Calculated properties

Within PBEsol, chalcopyrite CuInS2 [I-42d, tetragonal] ((001) in-plane biaxial strain of +2%) (remark: without LO-TO splitting) is found to have a highest Γ-point phonon frequency of 311 cm-1. Experimentally, unstrained CuInS2 (I-42d) has a highest zone-centre phonon of 328 cm⁻¹ (infrared spectroscopy). Within r2SCAN, trigonal Al3 Ga1 In2 N6 [P31m, trigonal] is found to have a formation enthalpy of -0.9 eV/atom. Within HSE06, tetragonal As4 Cd1 Ga2 Ge1 [I-42m, tetragonal] is found to have a theoretical VBM–CBM gap of 0.8 eV. Within HSE06, tetragonal Ba2 Cd1 O6 W1 [I4/m, tetragonal] is found to have a theoretical direct gap E_g,dir of 4.740 eV. orthorhombic Ni1 Ru1 W2 [Pmm2, orthorhombic] was studied in r²SCAN-L, where its formation enthalpy equals 0.1 eV/atom. InSbNAs [R3m] (on the lattice of InGaNAs) was studied in vdW-DF-C09, where its density of states N(E) averaged over approximately E_F ± 0.2 eV equals 0.349 states/eV per atom. RbPtO6I [P312] (+0.8% biaxial strain in the (11-20) plane) was studied in PET-OMat-S (machine-learned potential), where its volume equals 17 Å3/atom. Within HSE06, TiCo2Ge [Fm-3m] (remark: doubtful) is found to have a magnetization M of 0.5 Bohr magnetons per atom. Experiment gives TiCo2Ge (Fm-3m) a saturation moment per atom of 0.485 μB (L2_1 Heusler, 5 K, SQUID magnetometry).